Ag2IF·H2O (P21) by r2SCAN, of the electrons alone, at long wavelengths => birefringence δ 0.379, index of refraction 2.136
La2CuFeO6 (I4/m, No. 87) by r2SCAN+U => density 6.97 g/cc, energy above the lowest-energy combination of other phases 6 meV/atom
Sr3SnSeS3 (Cm, No. 8) by r²SCAN => m_e* 0.19 m0
caesium hexafluorotitanate (Cs2TiF6) (P-3m1, No. 164) by r2SCAN, of the electrons alone, at long wavelengths => index of refraction 1.535, birefringence δ 0.029
K2AuAs (Cmcm) by vdW-DF3-opt2 => density 5.04 g/cc, energy above the lowest-energy combination of other phases -58 meV/atom
KLiSe (P4/nmm, No. 129) by r²SCAN => volume per atom 24.4 A^3/atom; vs expt.: volume = 24.62 Å³/atom (diffraction)
BaNiSn3 (Pm-3m, No. 221) by r2SCAN+rVV10 => calculated band gap 0.00 eV
grumiplucite (Bi2HgS4) (C2/m) by r2SCAN+D4 => formation energy -0.41 eV per atom